Computed values

| crystal | space group | case | method | result | observed |
|---|---|---|---|---|---|
| WNb | R$\bar{3}$m, #166 | - | RPBE | calculated band gap 0.00 eV | - |
| FeMnCdPb | P4mm | at 6 GPa | SCAN | net moment 1.61 μB per atom | - |
| Zn$_3$Ni$_3$Ge$_2$ | Pm, #6 | (001) biaxial strain, ε = +1.5% | GGA-PBEsol | lattice constant a 4.499 Å; lattice constant b 4.267 Å; lattice constant c 5.268 Å; density 8.496 g/cm³; mean distance to the nearest neighbour 2.517 Å; shortest distance from Ni to its first shell of neighbours 2.513 Å | - |
| CoMnB$_2$ | Pmn2$_1$, #31 | - | DFT-LDA | net moment 0.46 μB per atom | Co0.5Mn0.5B (alloy, Pnma): saturation moment per atom 0.4245 μB (VSM) |
| rutile TiO2 | P42/mnm | +2% uniaxial strain along [100] | revPBE | energy relative to the unstrained cell 1.846 meV/atom; uniaxial stress, positive in tension 2.710 GPa | - |
| HfSSe | - | atomically thin sheet, biaxial in-plane strain ε = +1.6% | GGA-PBEsol | calculated smallest direct gap 1.669 eV | - |
| Co$_2$PdFe | I4/mmm, #139 | (001) biaxial strain, ε = +2.4% | DFT-LDA | density of states within about 0.2 eV of the Fermi level 1.123 states/eV per atom; mean Fermi velocity 2.901 10⁵ m/s; spin polarisation near the Fermi level -70.16 %; largest spin moment on one atom 2.673 μB | - |
| InAl5P6 | P31m | - | GGA-PBE | elastic constant C13 39.16 GPa; elastic constant C33 161.4 GPa; elastic constant C44 35.40 GPa; Poisson's ratio (Hill average) 0.269; Vickers hardness (empirical estimate) 6.475 GPa; longitudinal speed of sound in a polycrystal 6.985 km/s | - |